Formula; Symmetry; Case; experiment; Theory; Remark; Result
NaGaSSe; -; sheet, on the lattice of InGaSSe; -; DFT (LDA); -; density of states within about 0.2 eV of the Fermi energy 1.238 states/eV per atom
Ag₇In₃ intermetallic; P3m1; -0.8% [0001] uniaxial strain; -; DFT-PBE; -; density of states within about 0.2 eV of the Fermi energy 0.351 states/eV per atom
Cd₃Al intermetallic; I4/mmm; under 8 GPa; -; DFT-PBE; -; "density of states within about 0.2 eV of the Fermi energy 0.340 states/eV per atom; mean Fermi speed 13.57 10⁵ m/s"
B2 AlCo; -; +1.5% [111] uniaxial strain; -; DFT-r2SCAN; -; "density of states within about 0.2 eV of the Fermi energy 0.379 states/eV per atom; mean Fermi speed 3.317 10⁵ m/s"
Ta₂W₃ intermetallic; Fmmm; ε = +2% along [100], all other strain components zero; -; RPBE; -; density of states within about 0.2 eV of the Fermi energy 0.599 states/eV per atom
Co; Fm-3m; -; Co (cubic close-packed (fcc), nanocrystalline, Fm-3m): ordered moment = 1.8 μB (film, 21.6 nm, for Co, 300 K, SQUID magnetometry); DFT-r2SCAN; -; "density of states within about 0.2 eV of the Fermi energy 0.650 states/eV per atom; mean Fermi speed 5.549 10⁵ m/s; spin polarisation of the electronic states near the Fermi level -61.70 %; max. atomic spin moment m_s 2.004 μ_B"
WAs (tungsten arsenide); I4₁md; cell parameters taken from TaAs; -; DFT-PBEsol; -; "density of states within about 0.2 eV of the Fermi energy 0.685 states/eV per atom; mean Fermi speed 3.834 10⁵ m/s"
ScAlAs₂ (scandium aluminum arsenide); I4₁/amd; -; -; DFT-r2SCAN; -; density of states within about 0.2 eV of the Fermi energy 0.112 states/eV per atom
AsHTe₃; R-3; under 1 GPa; -; PBE+D3(BJ); -; density of states within about 0.2 eV of the Fermi energy 0.451 states/eV per atom
W₃Mo intermetallic; P2/m; ε = +1.5% along [100], all other strain components zero; -; DFT-PBE; -; density of states within about 0.2 eV of the Fermi energy 0.492 states/eV per atom
WIrO6; P4/mmm; -1.2% uniaxial strain along [001]; -; DFT-r2SCAN; -; "density of states within about 0.2 eV of the Fermi energy 0.378 states/eV per atom; energy difference ΔE with respect to the unstrained lattice 3.837 meV per atom; uniaxial stress σ (positive in tension) -7.508 GPa"
CoNiCu intermetallic; C2; -; -; AM05; -; "density of states within about 0.2 eV of the Fermi energy 1.205 states/eV per atom; spin polarisation of the electronic states near the Fermi level -72.71 %; max. atomic spin moment m_s 1.575 μ_B"
TaMoN₂ (tantalum molybdenum nitride); P6₃/mmc; -; -; DFT-r2SCAN; -; density of states within about 0.2 eV of the Fermi energy 0.251 states/eV per atom
TiVSi₄ (titanium vanadium silicide); Amm2; -; -; DFT-PBE; -; density of states within about 0.2 eV of the Fermi energy 0.504 states/eV per atom
L12 FeNi₃; -; -; ordered moment = 3.1 μB (single crystal, for Fe, 300 K, atomically ordered, neutron scattering); DFT-PBE; -; "density of states within about 0.2 eV of the Fermi energy 0.720 states/eV per atom; spin polarisation of the electronic states near the Fermi level -58.09 %; max. atomic spin moment m_s 3.118 μ_B"
Br₂ClCsSc; P4/mmm; +2.25% biaxial (110) strain at constant perpendicular cell length; -; DFT-PBEsol; -; "density of states within about 0.2 eV of the Fermi energy 0.576 states/eV per atom; energy difference ΔE with respect to the unstrained lattice 6.597 meV per atom; half-trace of the in-plane stress tensor (compression negative) 1.610 GPa"
HfV2C2Si; P3m1; -3.6% biaxial strain in the (0001) plane; -; DFT-PBE; -; "density of states within about 0.2 eV of the Fermi energy 0.752 states/eV per atom; half-trace of the in-plane stress tensor (compression negative) -10.80 GPa"
Ni₂AgSn intermetallic; Fm-3m; cell parameters taken from Ni₂MnSn; -; DFT-r2SCAN; -; "density of states within about 0.2 eV of the Fermi energy 0.501 states/eV per atom; mean Fermi speed 6.941 10⁵ m/s; max. atomic spin moment m_s 0.000 μ_B"
Co₄NiAl₅ intermetallic; P4/m; under biaxial strain of -3.6% in the (001) plane; -; PW91; -; "density of states within about 0.2 eV of the Fermi energy 0.514 states/eV per atom; max. atomic spin moment m_s 0.000 μ_B"
CdSnO₂ (cadmium tin oxide); P4/nmm; under 1.5 GPa; -; DFT-PBE; -; density of states within about 0.2 eV of the Fermi energy 0.198 states/eV per atom
BiSbTe₃; R3m; -; -; DFT-r2SCAN; doubtful; density of states within about 0.2 eV of the Fermi energy 0.084 states/eV per atom
AsCu₃Se₄; I-42m; -0.75% [001] uniaxial strain; -; DFT-r2SCAN; -; density of states within about 0.2 eV of the Fermi energy 0.282 states/eV per atom
BaSrRu₂O₆ (barium strontium ruthenium oxide); Fm-3m; -1.5% biaxial (111) strain at constant perpendicular cell length; -; DFT (LDA); -; "density of states within about 0.2 eV of the Fermi energy 0.788 states/eV per atom; spin polarisation of the electronic states near the Fermi level 6.02 %; max. atomic spin moment m_s 0.623 μ_B"
Bi₂RuFeO₆ (bismuth ruthenium iron oxide); C2/m; -; -; DFT-PBEsol; -; "density of states within about 0.2 eV of the Fermi energy 0.583 states/eV per atom; spin polarisation of the electronic states near the Fermi level -37.67 %; max. atomic spin moment m_s 3.133 μ_B"
InGa intermetallic; Aem2; -; -; DFT-PBE; -; density of states within about 0.2 eV of the Fermi energy 0.252 states/eV per atom
B₂GaN₂Sb; Cm; -; -; LDA+SOC; -; density of states within about 0.2 eV of the Fermi energy 0.302 states/eV per atom
PbCdTe₂ (lead cadmium telluride); P-6m2; under 3 GPa; -; DFT (LDA); -; density of states within about 0.2 eV of the Fermi energy 0.438 states/eV per atom
TaSnC₂ (tantalum tin carbide); P6₃mc; under 5 GPa; -; WC; -; density of states within about 0.2 eV of the Fermi energy 0.307 states/eV per atom
TiMn5Sn2; Amm2; +3% biaxial strain in the (100) plane; -; RPBE; doubtful; "density of states within about 0.2 eV of the Fermi energy 0.929 states/eV per atom; spin polarisation of the electronic states near the Fermi level -4.06 %; max. atomic spin moment m_s 2.700 μ_B"
Ru; -; under biaxial strain of +0.75% in the (0001) plane; -; WC; -; "density of states within about 0.2 eV of the Fermi energy 0.793 states/eV per atom; mean Fermi speed 6.765 10⁵ m/s"
AuSb (gold antimonide); -; 2D sheet, cell parameters taken from InSb; -; DFT-PBE; -; density of states within about 0.2 eV of the Fermi energy 0.814 states/eV per atom
SbSe₄Ta; P-6m2; -3% biaxial (0001) strain at constant perpendicular cell length; -; PBE+D3(BJ); -; "density of states within about 0.2 eV of the Fermi energy 0.637 states/eV per atom; energy difference ΔE with respect to the unstrained lattice 22.83 meV per atom; half-trace of the in-plane stress tensor (compression negative) -5.385 GPa"